Ni [Fm-3m] | GGA-PBE | K$_{0}$ 199 GPa [measured: bulk modulus 176 GPa (fcc, commercial purity)]
cubic Pt$_{3}$S$_{4}$ [Fd$\bar{3}$m, no. 227] | GGA-PBEsol | K$_{0}$ 147 GPa
cubic HfCr$_{3}$N$_{4}$ [Pm$\bar{3}$m, no. 221] | MACE-MPA-0 (machine-learned potential) (remark: not the ground state) | K$_{0}$ 223 GPa
TaTi3C4 [Pm-3m] | GGA-PBE | K$_{0}$ 271 GPa
monoclinic ordered Nb$_{0.5}$Ta$_{0.5}$Al$_{3}$ [C2/m, no. 12] | PET-OMAD-S (machine-learned potential) | K$_{0}$ 119 GPa
TlI [Cmcm] | LDA | K$_{0}$ 23 GPa [measured: bulk modulus 17.1 GPa]
rhombohedral ordered Mg$_{0.2}$Cd$_{0.2}$Zn$_{0.6}$O [R3m, no. 160] | SevenNet-l3i5+D3(BJ) (machine-learned potential) | K$_{0}$ 127 GPa
tetragonal Tl$_{2}$SbBi [P4/mmm, no. 123], at the lattice parameters of In$_{2}$SbBi | PBE+D3(BJ) | K$_{0}$ 50 GPa
trigonal Se | GGA-PBE (remark: doubtful: it relaxed to a cell whose proportions differ from the given one's by over 8%) | K$_{0}$ 10 GPa [measured: bulk modulus 9.1 GPa (hexagonal, 298 K)]
monoclinic ordered Ge$_{0.125}$Si$_{0.875}$ [Pm, no. 6] | LDA | K$_{0}$ 94 GPa
C15 HfNi$_{2}$ | PET-OMat-S (machine-learned potential) | K$_{0}$ 174 GPa
rhombohedral InTe [R3m, no. 160] | PBE+D3(BJ) | K$_{0}$ 24 GPa [measured: InTe (I4/mcm): bulk modulus 28.7 GPa (high-pressure diffraction)]
Ge5SiN8 [I-4] | PET-OMat-S (machine-learned potential) | K$_{0}$ 193 GPa
monoclinic ordered PtNiGe$_{0.25}$Si$_{1.75}$ [Pm, no. 6] | SevenNet-0 (machine-learned potential) | K$_{0}$ 163 GPa
trigonal MgCdPI [P3m1, no. 156] | LDA | K$_{0}$ 31 GPa
trigonal Al$_{2}$BAs$_{3}$ [P3m1, no. 156], at the lattice parameters of Ga$_{2}$BAs$_{3}$ | GGA-PBE | K$_{0}$ 76 GPa
tetragonal ordered Cd$_{0.5}$Hg$_{0.5}$BrI [P$\bar{4}$m2, no. 115] | PBE+D3(BJ) | K$_{0}$ 14 GPa
orthorhombic TiMo [Cmmm, no. 65] | SevenNet-l3i5 (machine-learned potential) | K$_{0}$ 173 GPa
Zn2GeSnO6 [R3] | rigid-ion Morse (force field) | K$_{0}$ 165 GPa
orthorhombic ordered Ta$_{0.25}$Nb$_{0.75}$As$_{0.5}$P$_{0.5}$ [Pmm2, no. 25] | PET-OMat-S (machine-learned potential) | K$_{0}$ 175 GPa
B2 ScAg | GGA-PBEsol | K$_{0}$ 92 GPa
rhombohedral RuIrSi$_{4}$ [R$\bar{3}$m, no. 166] | PET-OMat-S (machine-learned potential) (remark: doubtful: it relaxed to a cell whose proportions differ from the given one's by over 8%) | K$_{0}$ 174 GPa
monoclinic Zr$_{6}$CN$_{5}$ [C2/m, no. 12] | PET-OMAD-S (machine-learned potential) | K$_{0}$ 234 GPa
monoclinic SnGeSiN$_{4}$ [Pm, no. 6] | PET-OMat-S+D3(BJ) (machine-learned potential) | K$_{0}$ 122 GPa
t-ZrO$_{2}$ | WC | K$_{0}$ 206 GPa [measured: ZrO2 (P21/c): bulk modulus 187 GPa (single crystal, average of single-crystal elastic constants from Brillouin scattering)]
B2 MgAg [Pm-3m] | GGA-PBE | K$_{0}$ 64 GPa [measured: bulk modulus 65.5 GPa (beta', single crystal, 300 K, from single-crystal elastic constants)]
cubic Zr [Fm$\bar{3}$m, no. 225] | MEAM (force field) | K$_{0}$ 96 GPa [measured: Zr (P63/mmc): bulk modulus 95.3 GPa (polycrystal, ultrasonic interferometry)]
cubic VFe [Pm$\bar{3}$m, no. 221] | LDA | K$_{0}$ 264 GPa [measured: bulk modulus 176 GPa (ultrasonic pulse-echo)]
InBP2 [P-4m2] | PET-MAD-S 1.6 (machine-learned potential) | K$_{0}$ 105 GPa
cubic perovskite KPbBr$_{3}$ [Pm$\bar{3}$m, no. 221] | r²SCAN | K$_{0}$ 21 GPa
trigonal Be$_{3}$ZnS$_{2}$Se$_{2}$ [P3m1, no. 156] | MACE-MPA-0 (machine-learned potential) | K$_{0}$ 80 GPa
RbTaF3 [Pm-3m] | MACE-MPA-0 (machine-learned potential) | K$_{0}$ 75 GPa